Simulation summary

- rock-salt YAs (space group Fm-3m), (001) surface, 17.5 Å film: MACE-MPA-0 (machine-learned potential) surface energy 0.7 J/m2
- InAlO3 (space group R3c): DFT-LDA hole mass (harmonic mean over directions) 2.716 m_e, shear modulus (Hill average) 108.2 GPa, Young's modulus (Hill average) 273.8 GPa, elastic constant C11 400.2 GPa, elastic constant C12 166.8 GPa
- ZrTiO4 (space group C2/m), (100) surface, slab thickness = 12.1 Å: GGA-PBEsol surface energy 0.8 J/m2
- BeTiCTe (space group R3m), neutral beryllium vacancy defect, 28-atom cell, chemical potentials of the pure elements: PET-OMAD-S (machine-learned potential) formation energy 0.3 eV
- SnO2 (space group P3221), (0001) surface, slab thickness = 8.3 Å: GGA-PBEsol electron affinity 5.6 eV [experiment: SnO2 (P42/mnm): electron affinity 4.9 eV]
- BiSb3Te6, I substituting for Te (site 2 of 6) in a sheet, 1 in 12: PW91 (remark: doubtful) work function 4.3 eV
- rock-salt NaBr, tellurium replacing bromine, sublattice concentration 1/16: AM05 net spin moment of the cell 1 μB, largest spin moment on one atom 0.403 μB
- MnPdGe (space group P-62m), (10-10) surface, slab thickness = 10.0 Å: GGA-PBE magnetic moment 1.2 μB/atom
- Lu2YN3 (space group Immm), (010) surface, 9.6 Å film: r²SCAN computed band gap 0.5 eV
- Ga2TeSe (space group R3m): PET-MAD-S 1.6+D3(BJ) (machine-learned potential) volume 27 Å³/atom
- zinc-blende SiGe, (110) surface, H-terminated 9.9 Å slab: GGA-PBE distance between the film's outermost nuclei other than H 7.864 Å, shortest distance between two atoms other than H 2.409 Å
- Ta2PdS6 (space group C2/m), 2D slab, 2-layer stack: rSCAN computed band gap 0.0 eV [experiment: Ta2PdS6 (C2/m): band gap 0.82 eV (nanostructure, 3 layers)]
- Al2SeS (space group P3m1), 2D slab, 1-layer slab: r2SCAN+D3(BJ) ionization potential 6.3 eV
- HfSSe, 2D slab: DFT-LDA ionization potential 5.8 eV
- ScAu2In (space group Fm-3m): r²SCAN formation energy -0.7 eV/atom
- PbSiAs2 (space group R3m), sheet, 3 layers: DFT-LDA (remark: doubtful) work function 4.0 eV